{"compound": "AlB7N8", "space_group": "P3m1", "system": "ε_biax = +0.5% in the (0001) plane", "method": "DFT (PBEsol)", "remark": "without LO-TO splitting", "highest-frequency Γ mode without LO–TO splitting [cm-1]": 1253}
{"compound": "PbSH2", "space_group": "Cm", "method": "r2SCAN+rVV10", "remark": "doubtful: it relaxed to a cell whose proportions differ from the given one's by over 8%; without LO-TO splitting", "highest-frequency Γ mode without LO–TO splitting [cm-1]": 4332}
{"compound": "LuSr2AsO6", "space_group": "C2/m", "method": "SevenNet-0 (machine-learned potential)", "remark": "without LO-TO splitting", "highest-frequency Γ mode without LO–TO splitting [cm-1]": 748}
{"compound": "Pb2SrO2F2", "space_group": "C2/m", "method": "r2SCAN+rVV10", "remark": "without LO-TO splitting", "highest-frequency Γ mode without LO–TO splitting [cm-1]": 451}
{"compound": "GaTlAg2O4", "space_group": "P-3m1", "method": "r2SCAN meta-GGA", "remark": "without LO-TO splitting", "highest-frequency Γ mode without LO–TO splitting [cm-1]": 648}
{"compound": "Mg3Hg3Se2S4", "space_group": "Cm", "system": "on the lattice of Cd3Hg3Se2S4", "method": "HSE06 hybrid DFT", "remark": "without LO-TO splitting", "highest-frequency Γ mode without LO–TO splitting [cm-1]": 319}
{"compound": "GaAlIn2N2Sb2", "space_group": "Pm", "method": "HSE06 hybrid DFT", "remark": "without LO-TO splitting", "highest-frequency Γ mode without LO–TO splitting [cm-1]": 833}
{"compound": "TlSiP", "space_group": "R3m", "method": "r2SCAN meta-GGA", "remark": "without LO-TO splitting", "highest-frequency Γ mode without LO–TO splitting [cm-1]": 466}
{"compound": "rutile lead(IV) oxide", "system": "+2.4% biaxial strain in (100), no Poisson relaxation", "method": "vdW-DF3-opt1", "remark": "without LO-TO splitting", "highest-frequency Γ mode without LO–TO splitting [cm-1]": 555, "measured": "unstrained PbO2 (P42/mnm): highest zone-centre phonon = 653 cm⁻¹ (Raman)"}
{"compound": "Fr2MoAuI6", "space_group": "Fm-3m", "method": "DFT (PBEsol)", "remark": "without LO-TO splitting", "highest-frequency Γ mode without LO–TO splitting [cm-1]": 166}
{"compound": "NbLaCa2O6", "space_group": "C2/m", "method": "r2SCAN meta-GGA", "remark": "without LO-TO splitting", "highest-frequency Γ mode without LO–TO splitting [cm-1]": 754}
{"compound": "Au2CsF3", "space_group": "Immm", "method": "PET-MAD-S 1.6 (machine-learned potential)", "remark": "without LO-TO splitting", "highest-frequency Γ mode without LO–TO splitting [cm-1]": 475}